| Formula | Space group | Case | Method | Remark | Computed band gap [eV] | expt. |
|---|---|---|---|---|---|---|
| Mo₃AlGa₂Sb₃ (molybdenum aluminum gallium antimonide) | Fmm2 | ε_biax = -2.4% in the (100) plane, all other strains zero | HSE06 | - | 0.00 | - |
| ferruccite (sodium fluoborate) | - | - | r2SCAN | - | 9.11 | - |
| AlSCl | P3m1 | - | rev-vdW-DF2 | - | 3.68 | - |
| Sr₂CuInO₃S | P4/nmm | (001) biaxial strain, ε = +0.8% | HSE06 | - | 1.97 | unstrained Sr2CuInO3S (P4/nmm): band gap = 2.29 eV (powder, diffuse reflectance) |
| wurtzite boron monoarsenide | P6₃mc | (10-10) biaxial strain, ε = -0.5% | DD-r2SCANH | - | 1.75 | unstrained BAs (cubic (zinc blende), F-43m): band gap = 1.82 eV (single crystal, 300 K, UV-visible absorption) |
| Sr2As2O2Te3 | C2/m | - | r2SCAN | - | 0.57 | - |
| AgCo₂BO₄ | I-42m | - | rVV10 | not the ground state | 0.37 | - |
| SrZnCdF₆ (strontium zinc cadmium fluoride) | P312 | - | r2SCAN | - | 4.85 | - |
| GaAl₂P₂As | Imm2 | - | vdW-DF-C09 | - | 1.40 | - |
| MgZr₂Al intermetallic | P4/mmm | - | vdW-DF-cx | - | 0.00 | - |
| lithium azide (LiN₃) | R-3m | - | QSGW | - | 8.05 | - |
| Hf₃TiN₄ (hafnium titanium nitride) | Pmm2 | - | HSE03+SOC | - | 0.00 | - |
| Rb₂AgRhH₆ (rubidium silver rhodium hydride) | P-3m1 | (0001) biaxial strain, ε = -4.5% | HSE12s | - | 3.49 | - |
| Be5Cu | F-43m | - | HSE06 | - | 0.00 | - |
| Al2NP | P3m1 | +1.6% biaxial strain in the (11-20) plane, other dimensions held | GAM | - | 0.00 | - |
| InGeCrF6 | P3 | on the lattice of InSnCrF6 | r2SCAN+rVV10 | doubtful | 2.40 | - |